Simulation summary

vdW-DF-cx gives YSc2In3S6 (C2/m) an enthalpy of formation of -1.65 eV/atom.
PBEsol predicts that ordered Ba0.5Sr0.5Au2 (Immm) has a compression modulus of 56 GPa.
rev-vdW-DF2 predicts that PtSe2 (R-3m) has a mean atomic volume of 23.1 A^3/atom. As measured, PtSe2 (P-3m1) has a volume of 20.18 Å³/atom (diffraction).
HSE06 predicts that Ti2TaMo3 (P2/m) has a computed E_g of 0.00 eV.
PBEsol predicts that MgLa2GeO6 (C2/m) has an effective mass of electrons of 0.71 m0.
r2SCAN+rVV10 predicts that PtSnSeS2 (C2/m) ((010) plane strained biaxially by -1.5%) has a softest optical mode frequency at q = 0 (negative if unstable) of 30.72 cm⁻¹.
r2SCAN gives ScMn2Si2 (I4/mmm) (remark: doubtful) an enthalpy of formation of -0.59 eV/atom.
SevenNet-l3i5 (machine-learned potential) gives Nb2Ti2CN3 (Pm) an enthalpy of formation of -1.02 eV/atom.